| compound | space group | case | observed | theory | remark | magnetic moment per atom [μB per atom] |
|---|---|---|---|---|---|---|
| monoclinic Nb3NiO8 | Cm, #8 | - | - | OFR2 | - | 0.2 |
| orthorhombic VO2 | Pnnm, #58 | in the MnO2 lattice | - | DFT (PBEsol) | - | 0.3 |
| C10H10FeN4O10 | P-1 | at 1.5 GPa | - | optB88-vdW | - | 0.1 |
| Ti3Co3RuAl | C2221 | +6.75% shear strain between [100] and [010] | - | BEEF-vdW | - | 0.2 |
| rhombohedral Ba3Ce4O9 | R3, #146 | - | - | HSE06 hybrid DFT | - | 0.2 |
| monoclinic MnV2S2Se2 | C2/m, #12 | spin spiral, turn angle 120° | - | DFT (PBEsol) | - | 0.0 |
| CoNi4Ag3 | Cmmm | - | - | HISS | - | 0.8 |
| hexagonal W2MoCrN4 | P-6, #174 | - | - | r2SCAN meta-GGA | doubtful | 0.2 |
| monoclinic RhCoNi2Ag2 | Cm, #8 | - | - | r2SCAN meta-GGA | doubtful: it relaxed to a cell whose proportions differ from the given one's by over 8% | 0.7 |
| trigonal Cs2MoI3Br3 | P-3m1, #164 | biaxially strained by +2% in the (0001) plane | - | r2SCAN+rVV10 | - | 0.2 |
| tetragonal Ti2NbCu6Al3 | P4/mmm, #123 | - | - | r2SCAN meta-GGA | - | 0.1 |
| orthorhombic Mn3Cu | Pmmn, #59 | - | - | DFT (PBEsol) | doubtful | 0.2 |
| EuZnIn | Imm2 | - | EuZnIn (alloy, Imma): saturation moment per atom 2.333 μB (in a saturating field, 5 K, magnetisation) | r2SCAN meta-GGA | - | 2.4 |
| hexagonal Y3MnAl3SiGe | P-6, #174 | antiferromagnetic order between adjacent (10-10) planes | - | r2SCAN meta-GGA | - | 0.0 |
| tetragonal Ta2Co3NiSi4 | P-4m2, #115 | in the Hf2Co3NiSi4 lattice | - | r2SCAN meta-GGA | doubtful: the cell isn't fully relaxed | 0.2 |
| monoclinic Sr2FeNbO6 | C2/m, #12 | uniaxially strained by +2.4% along [010] | - | r2SCAN meta-GGA | not the ground state | 0.5 |
| trigonal RuCo2NiAl2 | P3m1, #156 | - | - | DFT-LDA | - | 0.2 |
| tetragonal ZnV2O4 | - | at p = 6 GPa | - | HSE06 hybrid DFT | - | 0.0 |
| rhombohedral ScNiO3 | R-3c, #167 | - | - | r2SCAN meta-GGA | - | 0.2 |
| MnTe2 | Cmce | +1.6% biaxial strain in the (001) plane | - | HSE06 hybrid DFT | - | 1.1 |
| monoclinic Mn2SiGe | P2_1, #4 | (001) plane strained biaxially by +1.6%, remaining dimensions unchanged | unstrained MnSi0.5Ge0.5 (alloy, B20 cubic chiral, P213): saturation moment per atom 0.5 μB (high-field magnetization) | HSE06 hybrid DFT | - | 1.3 |
| calcite-type FeBO3 | R-3c, #167 | +2% [0001] uniaxial strain, lateral dimensions fixed | - | r2SCAN meta-GGA | - | 0.0 |
| Fe2Co3Pt2Ni | Amm2 | - | - | DFT (PBEsol) | - | 1.5 |
| cubic NiO | Fm-3m, #225 | (001) plane strained biaxially by +1.6%, remaining dimensions unchanged | - | HSEsol | not the ground state | 1.0 |
| tetragonal Ti2MoIr2CoAl2 | P-4m2, #115 | - | - | r2SCAN meta-GGA | doubtful | 0.1 |
| corundum-type V2O3 | R-3c, #167 | sheared by +2.25% between the [0001] and [11-20] axes | - | DFT (PBEsol) | - | 0.4 |
| Rb2CrCl2Br2 | I4/mmm | - | - | r2SCAN meta-GGA | - | 0.6 |
| ScCrO4 | I41/amd | started as Fddd | - | MS-B86bl | - | 0.2 |
| monoclinic AgCoI4 | C2, #5 | - | - | SOGGA11 | - | 0.0 |
| tetragonal Li2MnCl4 | I-4, #82 | FM configuration | - | r2SCAN meta-GGA | - | 0.7 |
| orthorhombic TiAg | Imma, #74 | - | - | r2SCAN meta-GGA | - | 0.6 |
| MnFe7 | Fm-3m | - | - | r2SCAN+rVV10 | - | 2.9 |